Calculated properties

The (110) surface of Fe5PtNi4 in P4/mmm (5.4 Å film) was studied in DFT-PBEsol, where its DOS within ~0.2 eV of EF equals 0.968 states/eV per atom and its maximum site-projected spin moment equals 2.983 μ_B.
A neutral O vacancy (site 5 of 8) in HfTi3O8 in Pm (24-atom cell) was studied in DFT-PBEsol, where its mean outward relaxation of the nearest neighbours around the defect equals -0.041 Å and its maximum change in position of a host atom equals 0.335 Å.
Within DFT-PBE, a substitutional oxygen impurity at the carbon site in Nb4C2PS in P-6m2, No. 187 (+2.4% (0001) epitaxial strain, dopant fraction 1/8) is found to have a substitutional energy of -0.98 eV.
Within DFT-PBE, Mg8S4Se3Te in P3m1 is found to have a calculated widest DOS gap near the Fermi level EF of 1.286 eV and a calculated ε(lowest unoccupied) − ε(highest occupied) of 1.286 eV.
Within DFT-PBE, neutral hydrogen at an interstitial site in indium monoantimonide (InSb) (supercell of 32 atoms) is found to have a maximum change in position of a host atom of 0.515 Å.
Within optB88-vdW, a 2D form of HfSSe in C2/m, No. 12 (N = 3 layers) is found to have an EA of 5.29 eV.
A (11-20) film of Ga3Al2Sb5 (about 9 Å thick ({110} on the underlying cubic axes), with P for the outermost Sb) was studied in PW91, where its E_vac − E_VBM equals 4.93 eV.
Within DFT (LDA), the (110) surface of Pb2TeSe in Pmc21 (16.1 Å film) is found to have an E_vac − E_VBM of 4.80 eV.
Within MACE-MPA-0 (machine-learned potential), an arsenic substitutional in a sheet of elemental phosphorus (P) (in-plane εxx = εyy = +0.8%, 1/32 substitution) is found to have a substitutional energy of 0.07 eV.
A (001) slab of Ti-Al compound TiAl2 in Cmcm, No. 63 (3.8 Å slab) was studied in DFT-PBEsol, where its surface energy σ equals 1.86 J m⁻².
TiWCN in P3m1, No. 156 was studied in DFT-PBE, where its heat of formation equals -0.67 eV atom⁻¹.
Ta3Mo2C5 (tantalum molybdenum carbide) in Immm, No. 71 was studied in DFT-PBE, where its heat of formation equals -0.35 eV atom⁻¹.
Within DFT-PBE, δ-dinickel silicide(010) (3.7 Å slab) is found to have an E_vac − EF of 4.61 eV. Experimentally, Ni2Si (Pnma) has a work function of 4.94 eV.
rhombohedral diindium trioxide(0001) (4.9 Å slab) was studied in DFT-PBEsol, where its average nearest-neighbor distance equals 2.024 Å, its slab thickness between the outermost nuclei equals 3.118 Å and its minimum interatomic distance equals 1.991 Å.
Neutral carbon at an interstitial site in Ni-Al compound NiAl7 in C2/m, No. 12 (32-atom cell, μi = μi(pure element)) was studied in DFT (LDA) (remark: doubtful: it includes the strain energy of another functional's geometry), where its defect formation enthalpy ΔHf equals 1.41 eV.
Within MACE-MPA-0 (machine-learned potential), the (110) surface of Heusler Ni2MnSn in Fm-3m (6.3 Å film) is found to have a surface energy σ of 1.26 J m⁻².
Within PET-OMAD-S (machine-learned potential), a (100) slab of tetratantalum hafnium pentacarbide (HfTa4C5) in C2/m, No. 12 (18.2 Å slab) is found to have a surface energy σ of 3.89 J m⁻².
A zinc substitutional in 2H-metallic silver (sublattice concentration 1/36) was studied in DFT-PBE (remark: doubtful), where its DOS within ~0.4 eV of EF equals 0.253 states/eV per atom.
Within DFT (LDA), θ-aluminum(III) oxide(001) in C2/m, No. 12 (5.4 Å slab) is found to have an average nearest-neighbor distance of 1.739 Å, a slab thickness between the outermost nuclei of 4.248 Å and a minimum interatomic distance of 1.704 Å.
Within PET-MAD-S 1.6 (machine-learned potential), Ta6C2N in P312, No. 149 is found to have a vt (polycrystal) of 2.927 km/s and a Debye temperature (elastic) of 406.9 K.
A substitutional oxygen impurity at the nitrogen site (site 4 of 4) in Ta3Nb3C2N4 in Pm, No. 6 (x_O = 8.33%) was studied in DFT-PBE, where its unit-cell parameter a equals 5.221 Å, its lattice constant b equals 5.869 Å, its cell length c equals 5.304 Å, its average distance from the dopant site to its 5 nearest neighbors equals 2.196 Å and its relative change in volume per atom equals 0.004 %.
Within DFT-PBE, the (100) surface of CoCu in C2/m (16.4 Å film) is found to have a surface energy σ of 1.71 J m⁻².
ZrGeSi4N8 in Pm was studied in GFN1-xTB (tight binding), where its volume per atom equals 12.0 A^3/atom.
NaCl-type rubidium hydride(110) (8.4 Å slab) was studied in DFT-PBEsol, where its calculated direct band gap equals 2.618 eV. When bulk RbH (Fm-3m) is measured, the band gap is 4.91 eV (powder, optical transmission).